Li4AlGa3O8 (lithium aluminum gallium oxide) [P1] / GW (G0W0@HSE06) / theoretical band gap Eg 6.77 eV
UGeS [P4/nmm] / HSEsol / theoretical band gap Eg 0.00 eV
MnCsC3N3 [Fm-3m], ε_[111] = -1.5%, uniaxial / PET-OMat-S (machine-learned potential) / E(ε) − E(0) 0.305 meV per atom / uniaxial stress (+ tensile, − compressive) -0.425 GPa
EuI2 (europium(II) iodide) [Pnma] / DFT (r2SCAN) / θD from the mean sound velocity 125.6 K
Y2Mn2Ga2B [C2/m], +0.5% biaxial strain in the (100) plane / HISS (remark: doubtful: it relaxed to a cell whose proportions differ from the given one's by over 8%) / theoretical band gap Eg 0.00 eV
InSiTe3 [P-31m], under +1.5% shear between [11-20] and [1-100] / HSE03 / theoretical band gap Eg 0.79 eV
CaEu2Al6Ge6 (calcium europium aluminum germanide) [P-31m], -1.5% biaxial strain parallel to (0001) / DFT (PBEsol) / net magnetic moment μ 0.92 μ_B/atom
W2VO6 (tungsten vanadium oxide) [P4_2/mnm] / PBEsol+SOC / net magnetic moment μ 0.22 μ_B/atom
AgZn2GaO4 (silver zinc gallium oxide) [I-42m] / DFT (PBEsol) / formation energy -1.32 eV atom⁻¹
MnBSn [P2_1/m] / DFT-LDA / electronic DOS in a window of about ±0.2 eV centered on the Fermi energy 0.589 states/eV per atom
Al6AuCuLa6Si4 [P-62m], +4.5% biaxial strain parallel to (0001) / DFT (r2SCAN) / electronic DOS in a window of about ±0.4 eV centered on the Fermi energy 0.464 states/eV per atom / E(ε) − E(0) 28.57 meV per atom / average in-plane stress (σxx + σyy)/2 (tensile > 0) 4.131 GPa
Ni-Au-Al compound Ni2AuAl [F-43m], in the Ni2AuSn lattice / DFT (r2SCAN) / average distance from each atom to its closest neighbor 2.679 Å / average nearest-neighbor distance at the 8-coordinate Al site 2.679 Å
Al2Cu [I41/amd] / SG4 / atomic volume 14.8 Å3/atom; vs measured: Al2Cu (I4/mcm): volume 14.96 Å³/atom (diffraction)
Sc-Co-Au-Ga compound Sc4CoAu2Ga [R-3m] / r2SCAN+rVV10 / electronic DOS in a window of about ±0.2 eV centered on the Fermi energy 0.613 states/eV per atom
AsOF [P2_1], -0.5% biaxial strain parallel to (010) / HSE06+D3(BJ) / theoretical lowest direct band-gap energy E_dir 5.634 eV
Nb-W-Mo compound NbW4Mo5 [P4/mmm], uniaxial ε_[001] = +2%, ε⊥ = 0 / DFT (PBEsol) / electronic DOS in a window of about ±0.2 eV centered on the Fermi energy 0.615 states/eV per atom / uniaxial stress (+ tensile, − compressive) 9.677 GPa
CsICl6 [R-3], -4.5% biaxial (0001) strain at constant perpendicular cell length / hybrid DFT (HSE06) / average distance from each atom to its closest neighbor 2.618 Å / shortest Cl–X distance (X in the first shell) 2.465 Å / distance from Cl to its farthest first-shell neighbor 2.465 Å
Rh-Al-Sn compound Rh2Al2Sn [P-3m1] / PET-OMAD-S (machine-learned potential) / B0 146 GPa
AlFe2B2 MAB phase, ε_[100] = +3.6%, uniaxial / DFT (PBEsol) / electronic DOS in a window of about ±0.2 eV centered on the Fermi energy 0.527 states/eV per atom / near-EF spin polarization -9.37 % / max. atomic spin moment ms 1.204 μB / E(ε) − E(0) 11.66 meV per atom / uniaxial stress (+ tensile, − compressive) 11.57 GPa; vs measured: unstrained AlFe2B2 (orthorhombic AlFe2B2 type, Cmmm): ordered moment 1 μB (powder, for Fe, magnetometry)
RhCoCdAl [F-43m] / MACE-MPA-0 (machine-learned potential) / Hill shear modulus 58.54 GPa / E_VRH 155.8 GPa / elastic stiffness constant C11 205.2 GPa / elastic stiffness constant C12 127.8 GPa / elastic stiffness constant C44 77.24 GPa / Poisson's ratio (Hill) 0.331
C12H16Cl4N2O6Pt [P-1] / HSE06+D3(BJ) / atomic volume 11.2 Å3/atom; vs measured: volume 11.36 Å³/atom (173 K, diffraction)
Ru-Pt-Al compound RuPt3Al4 [P4/mmm] / TM / atomic volume 13.9 Å3/atom
GaS [R-3m], -2% biaxial strain in the (10-10) plane / HSE06+D3 / c 23.24 Å / mass per unit volume 3.962 g/cm³ / average distance from each atom to its closest neighbor 2.315 Å / shortest Ga–X distance (X in the first shell) 2.315 Å / distance from Ga to its farthest first-shell neighbor 2.442 Å / lattice strain Δd/d0 of the (10-10) planes 0.600 %; vs measured: unstrained GaS (3-layer polytype, R-3m): a = 3.605, c = 23.45 Å (powder X-ray diffraction); unstrained GaS (P63/mmc): density 3.8 g/cm³
Sc-Rh-Ni-Zn compound Sc4RhNi2Zn [R-3m] / DFT (PBEsol) / B0 115 GPa